Computed values

DFT (r2SCAN) predicts that T′-type La326 (+2.4% (001) biaxial strain, out-of-plane dimension fixed) has a theoretical VBM–CBM gap of 0.00 eV.

DFT (r2SCAN) predicts that AgCNS [C2/c] (+6.75% shear strain between [100] and [010]) has a theoretical VBM–CBM gap of 2.74 eV. Experimentally, AgCNS (C2/c) has a band gap of 3.4 eV (powder, nanostructure, diffuse reflectance).

vdW-DF2 gives Mg2Y2O5 [P63/mmc] a theoretical VBM–CBM gap of 3.08 eV.

DFT-LDA gives SrTiV2O8 [C2/m] a theoretical VBM–CBM gap of 2.27 eV.

DD-r²SCANH gives CCl3F3Ge [C2/m] (+3% uniaxial strain along [100], other dimensions held) a theoretical VBM–CBM gap of 9.40 eV.

vdW-DF2 predicts that Cu2HgPbS3Se [P1] (50% unlike-species pairs, P1 ordering) has a theoretical VBM–CBM gap of 0.00 eV.

hybrid DFT (HSE06) gives Ba2BiTaO6 [R-3] ([1-100]–[0001] shear strain: +2.4%) a theoretical VBM–CBM gap of 3.56 eV. Experiment gives Ba2BiTaO6 (R-3) a band gap of 3.2 eV (film, 40 nm, optical absorption).

DFT (r2SCAN) predicts that γ-MgH2 [Pbcn] (+1.6% uniaxial strain along [010]) has a theoretical VBM–CBM gap of 4.36 eV.

HSE06@PBE predicts that ordered YTa0.5Nb0.5O4 [P2] has a theoretical VBM–CBM gap of 5.59 eV.

DFT-LDA gives ordered GeS0.25Se0.5Te0.25 [P2/m] (at a pressure of 4.5 GPa) a theoretical VBM–CBM gap of 0.00 eV.

DFT (r2SCAN) gives HfS5 [Cmcm] a theoretical VBM–CBM gap of 0.00 eV.

r²SCAN+D3(BJ) predicts that Bi7SbS12 [Pm] has a theoretical VBM–CBM gap of 1.55 eV.

RS-DDH predicts that C10H10Br6IN2P [C2/m] has a theoretical VBM–CBM gap of 2.48 eV.

hybrid DFT (HSE06) gives MgCdCoAs2O8 [P1] (biaxially strained by -0.8% in the (001) plane) a theoretical VBM–CBM gap of 3.17 eV.

DFT (PBEsol) predicts that PtNi6Ge [P-6m2] (spins ferromagnetic) has a theoretical VBM–CBM gap of 0.00 eV.

hybrid DFT (HSE06) gives B7N3P3As [Imm2] (at a pressure of 8 GPa) a theoretical VBM–CBM gap of 1.04 eV.

DD-r²SCANH predicts that C10H8I2N2Pt [C2/c] (at a pressure of 0.5 GPa) has a theoretical VBM–CBM gap of 3.42 eV.

rVV10 predicts that Zr8Rh [I4/mmm] (cell parameters taken from Nb8Rh) has a theoretical VBM–CBM gap of 0.00 eV.

SCAN0 predicts that In2ZrCl6 [P-31m] (at 6 GPa) has a theoretical VBM–CBM gap of 2.55 eV.

hybrid DFT (HSE06) predicts that MnGa4 [Im-3m] (biaxially strained by -1% in the (110) plane) (remark: not the ground state) has a theoretical VBM–CBM gap of 0.00 eV. Experiment gives unstrained MnGa4 (Im-3m) a band gap of 0 eV (a metal, no gap).

HSE06@PBE gives ordered In0.75Al0.25As [Cm] (46% unlike-species pairs, P1 ordering) a theoretical VBM–CBM gap of 0.82 eV.

rev-vdW-DF2 gives HfRuBr6 [P-31m] a theoretical VBM–CBM gap of 1.34 eV.

DFT-LDA gives Mo2HfSe6 [C2/m] a theoretical VBM–CBM gap of 0.00 eV.

HISS gives Ni2Te [Cmcm] a theoretical VBM–CBM gap of 0.00 eV.